DFT results

Crystal  Space group  System  Theory  Remark  Result  expt.
cubic BaTiO3  Pm-3m  -3.6% uniaxial strain along [110]  TPSS  -  calculated smallest direct gap 1.724 eV  unstrained BaTiO3 (Pm-3m): band gap 3.41 eV (thermal gap from high-temperature equilibrium conductivity (above 600 C), conductivity minimum vs PO2)
Mg1 O4 Zn3  Amm2  -  DFT-PBE  -  volume 13 Å³/atom  -
Al1 Ga1 N2 O8  C2  -1.6% biaxial strain in the (001) plane  DFT-PBE  -  calculated smallest direct gap 4.311 eV  -
Ta1 Ti1 W6  Pmmm  -0.8% biaxial strain in the (001) plane  WC  -  calculated band gap 0.0 eV  -
Sb1 Sc1 Se2 Te1  R3m  -  HSE03  -  calculated smallest direct gap 1.375 eV  -
bcc W  -  -  DFT (LDA)  -  volume 15 Å³/atom  volume 15.85 Å³/atom (298 K, diffraction)
Hf1 O4 Si1  R-3m  -1.5% biaxial strain in the (0001) plane  PET-MAD-S 1.6 (machine-learned potential)  -  energy relative to the unstrained cell 3.944 meV/atom; mean in-plane stress, positive in tension -1.820 GPa  -
double perovskite Cs2AgGaBr6  Fm-3m  -  DFT-PBE  -  density 4.628 g/cm³; mean distance to the nearest neighbour 2.894 Å; lattice constant a 10.98 Å; mean distance from the Ga site to its 6 nearest neighbours 2.614 Å  -
Ge1 O4 Ti1  Cmmm  -2% biaxial strain in the (100) plane  DFT-PBE  -  volume 10 Å³/atom  -
CuAsC2O6  R-3  -  PBE+D3(BJ)  doubtful: it includes the strain energy of another functional's geometry  formation energy -1.0 eV/atom  -
Co1 Mg1 O2  Cm  -0.5% biaxial strain in the (100) plane  DFT-PBE  -  longest distance from Co to its first shell of neighbours 2.004 Å; strain normal to the (100) plane 0.538 %  -
Ag1 Co2 Ni1  Pmm2  -  MACE-MPA-0 (machine-learned potential)  -  lowest optical phonon at the zone centre (negative if imaginary) 89.14 cm⁻¹  -
ZnSnO2  P4mm  -  vdW-DF2  doubtful  hole mass (harmonic mean over directions) 1.486 m_e  -
PtAg3  Pm-3m  -  DFT-PBE  doubtful  density 12.61 g/cm³  -
InAlPAs  R3m  +3% biaxial strain in the (0001) plane, other dimensions held  GFN1-xTB (tight binding)  -  lowest optical phonon at the zone centre (negative if imaginary) 34.16 cm⁻¹  -
Ge1 Mg2 O6 Si1  Cm  +2.25% shear strain between [010] and [100]  DFT (LDA)  doubtful  hole mass (harmonic mean over directions) 5.234 m_e  -
Al1 Ga2 P3  I-4m2  -1.6% biaxial strain in the (001) plane  GW (G0W0@PBEsol)  -  calculated band gap 2.2 eV  -
Zn2PbBi  Pm  -  PW91  -  density of states within about 0.2 eV of the Fermi level 0.414 states/eV per atom; mean Fermi velocity 9.374 10⁵ m/s  -
Al1 As1 In3 N3  Pm  -  vdW-DF2  -  density of states within about 0.2 eV of the Fermi level 0.166 states/eV per atom  -
Li2 Ni1 O8 W2  P-1  -1.5% biaxial strain in the (010) plane  LDA+U  -  magnetic moment 0.2 μB/atom  -
Ag2 Br2 Cl1 Cu1  P3m1  -  DFT-PBE  -  volume 22 Å³/atom  -
O8 Ti1 V3  P2/m  at 15 GPa  DFT-r2SCAN  -  volume 9 Å³/atom  -
Bi2 Cu1 In1 Se5  P3m1  -  DFT-PBE  -  calculated band gap 0.0 eV  -
cubic Laves phase NaPt2  -  at 2.5 GPa  PW91  -  density of states within about 0.2 eV of the Fermi level 0.404 states/eV per atom  -